First-principles data

Formula	Symmetry	Case	Method	Remark	Result	expt.
Li6YLuAs4	C2/m	-	PET-OMAD-S (machine-learned potential)	without LO-TO splitting	highest zone-center phonon 468 cm⁻¹	-
ScNiSn	F-43m	-	rev-vdW-DF2	-	volume 19.2 Å³ per atom	ScNiSn (Pnma): volume 18.03 Å³/atom (diffraction)
Sr₂CaO₃	P-3m1, trigonal	-	r2SCAN meta-GGA	-	bulk modulus 100 GPa	-
Ta2Rh	I4/mcm	on the lattice of Ta2Co	vdW-DF-C09	-	density of states within about 0.2 eV of the Fermi level 0.597 states/eV per atom	-
LaSc₂Al₃	P4/mmm, tetragonal	-	GGA-PBEsol	-	formation energy -0.42 eV per atom	-
B3 aluminium arsenide	-	at 1.5 GPa	GGA-PBEsol	-	volume 22.5 Å³ per atom	AlAs (F-43m) at ambient pressure: volume 22.67 Å³/atom (diffraction)
LuGaAl2Se6	R3m	-	AK13	-	electron effective mass 0.34 electron masses	-
ZrPtGa₅	P4/mmm, tetragonal	-	DFT-LDA	-	volume 16.7 Å³ per atom	-
In₃Ga₂AlP₆	P3m1, trigonal	-	GGA-PBEsol	-	electron effective mass 0.18 electron masses	-
TiCoGe	P-62m	-2.4% uniaxial strain along [11-20]	r2SCAN meta-GGA	-	density of states within about 0.2 eV of the Fermi level 0.602 states/eV per atom; spin polarisation near the Fermi level 16.48 %; largest spin moment on one atom 0.666 μB; energy relative to the unstrained cell 5.028 meV/atom; uniaxial stress, positive in tension -4.992 GPa	-
BeCu₂SnSe₂S₂	C2, monoclinic	-	HSE06 hybrid DFT	-	density 4.924 g/cm³; mean distance to the nearest neighbour 2.246 Å; lattice constant a 7.742 Å; lattice constant b 10.72 Å; lattice constant c 5.448 Å; β of the conventional cell 134.7 °	-
aluminium orthovanadate (AlVO₄)	F-43m, cubic	at 1.5 GPa	DFT-LDA	-	calculated band gap 3.50 eV	-
Sc₂NbVO₇	Cm, monoclinic	-	GGA-PBEsol	-	largest spin moment on one atom 1.263 μB	-
Mn₃FeNi₂Al₆	Cmmm, orthorhombic	-	GGA-PBEsol	-	bulk modulus 159 GPa	-
C15 TaV₂	-	-3% strain along [110], no Poisson relaxation	HISS	-	calculated band gap 0.00 eV	unstrained TaV2 (C-15, Fd-3m): band gap 0 eV (a metal, no gap)
Na₂ScO₆Br	R-3, rhombohedral	-	HSE06 hybrid DFT	-	lowest optical phonon at the zone centre (negative if imaginary) 73.05 cm⁻¹	-
NaLaHfSnO₆	R3, rhombohedral	-	GGA-PBEsol	-	electron effective mass 0.59 electron masses	-
Pb₅S₄Te	R-3m, rhombohedral	-2% equibiaxial strain in (11-20)	PET-OMat-S (machine-learned potential)	without LO-TO splitting	highest zone-center phonon 226 cm⁻¹	-
Ba₂Ca₂BiTe₂Br	I4/mmm, tetragonal	-	GGA-PBEsol	-	elastic constant C33 57.43 GPa; elastic constant C44 11.09 GPa; highest zone-centre vibration of the computed cell 140.8 cm⁻¹; Poisson's ratio (Hill average) 0.250; longitudinal speed of sound in a polycrystal 3.244 km/s; transverse speed of sound in a polycrystal 1.872 km/s	-
YScInN₃	P3m1, trigonal	-3% equibiaxial strain in (0001)	r2SCAN meta-GGA	-	volume 12.3 Å³ per atom	-
RbKMgCl₄	I4mm, tetragonal	-	optB88-vdW	-	electron effective mass 0.40 electron masses	-
Rb2Na2TiTe4	C222	-	r2SCANh	-	calculated band gap 2.21 eV	-
B₃N₂P	Imm2, orthorhombic	+1.2% equibiaxial strain in (100)	HSE06 hybrid DFT	-	calculated band gap 1.37 eV	-
Ba2V2Se2OF2	I4/mmm	-1.5% uniaxial strain along [100]	r2SCAN+D3(BJ)	not the ground state	largest spin moment on one atom 2.348 μB; energy relative to the unstrained cell 1.788 meV/atom; uniaxial stress, positive in tension -2.007 GPa	-